First-principles data

[HSE06] tetragonal BaMg2CuIn intermetallic (I4mm): theoretical bandgap = 0.00 eV
[HSE06] MnSeTe, two-dimensional (2D) nanosheet, bilayer, parallel stacking, Se over Se: theoretical bandgap = 0.00 eV
[WC] rhombohedral Ca4CdSnPb intermetallic (R-3m), superlattice, 2/2 stacking: theoretical bandgap = 0.00 eV
[HSE12s+SOC] tetragonal Ir2CoNi intermetallic (I-4m2): theoretical bandgap = 0.00 eV
[HSE06] zircon-type lutetium vanadate: theoretical bandgap = 4.44 eV; vs measured: band gap = 3.79 eV (normal-incidence reflectance maximum)
[MS-PBEl] TaMoC2 (P-6m2), 3 + 3 superlattice: theoretical bandgap = 0.00 eV
[r2SCAN0] orthorhombic cesium copper silver iodide (Cs3CuAgI) (Pmma), superlattice, 2/2 stacking: theoretical bandgap = 0.93 eV
[r²SCAN] monoclinic Sc4SnGeS2 (P2/c), superlattice, 2/2 stacking: theoretical bandgap = 0.00 eV
[HSE06] tetragonal BaSe2Te (P-42_1m): theoretical bandgap = 1.86 eV
[vdW-DF2] monoclinic barium strontium cobalt germanide (BaSrCoGe) (Pm), superlattice, 2/2 stacking: theoretical bandgap = 0.00 eV
[PBEsol] Heusler TiFe2Al: theoretical bandgap = 0.00 eV
[HSE06] hexagonal barium silicide (BaSi2) (P6/mmm): theoretical bandgap = 0.00 eV; vs measured: BaSi2 (phase not stated): band gap = 1.3 eV (indirect, approximate)
[rev-vdW-DF2] hexagonal niobium(IV) selenide (NbSe2) (P6_3mc): theoretical bandgap = 0.00 eV; vs measured: NbSe2 (P63/mmc): band gap = 0 eV (a metal, no gap)
[PBEsol] tetragonal Pt2Ni intermetallic (I4/mmm): theoretical bandgap = 0.00 eV
[WC] tetragonal V2Cu2AlIn intermetallic (P4mm), superlattice, 1/1 stacking: theoretical bandgap = 0.00 eV
[HSEsol] tetragonal dysprosium orthoarsenate (DyAsO4) (I4_1/amd): theoretical bandgap = 0.00 eV